{"formula": "Zr4HfSiN2", "sg": "P-6m2", "case": "-1.2% biaxial strain in the (0001) plane", "xc": "PBEsol", "volume per atom [Å³/atom]": 16.0}
{"formula": "Hf3Pt2PdAl3", "sg": "P-62m", "xc": "r2SCAN", "volume per atom [Å³/atom]": 17.4}
{"formula": "CdI2-type SiS2", "case": "P = 2 GPa", "xc": "r2SCAN+D3(BJ)", "volume per atom [Å³/atom]": 17.2, "measured": "SiS2 (I-42d) at ambient pressure: volume = 21.34 Å³/atom (diffraction)"}
{"formula": "CuMoF6", "sg": "R-3", "xc": "PET-OMat-S (machine-learned potential)", "volume per atom [Å³/atom]": 13.9}
{"formula": "C4H8N10O8", "sg": "#2", "xc": "r2SCAN+D3(BJ)", "volume per atom [Å³/atom]": 9.5, "measured": "volume = 9.79 Å³/atom (296 K, diffraction)"}
{"formula": "NbTi3", "sg": "#59", "xc": "PET-OMat-S (machine-learned potential)", "volume per atom [Å³/atom]": 17.5}
{"formula": "BaDyO6I", "sg": "P312", "xc": "SCAN+rVV10", "volume per atom [Å³/atom]": 16.6}
{"formula": "Mn23C6", "sg": "#225", "case": "P = 4.5 GPa", "xc": "CHGNet 0.3.0 (machine-learned potential)", "volume per atom [Å³/atom]": 9.5, "measured": "Mn23C6 (Fm-3m) at ambient pressure: volume = 10.25 Å³/atom (298 K, diffraction)"}
{"formula": "Hf2N2O", "sg": "#12", "case": "biaxial ε_∥ = -1%, (001) plane", "xc": "PET-OMat-S+D3(BJ) (machine-learned potential)", "volume per atom [Å³/atom]": 11.6}
{"formula": "GaRh2Mn", "sg": "#225", "xc": "MACE-MPA-0 (machine-learned potential)", "volume per atom [Å³/atom]": 14.0}
{"formula": "Al4B3P3As4", "sg": "#160", "case": "-0.75% uniaxial strain parallel to [0001]", "xc": "r2SCAN", "volume per atom [Å³/atom]": 17.9}
{"formula": "GeSnSSe", "sg": "#25", "xc": "r2SCAN+rVV10", "volume per atom [Å³/atom]": 23.3}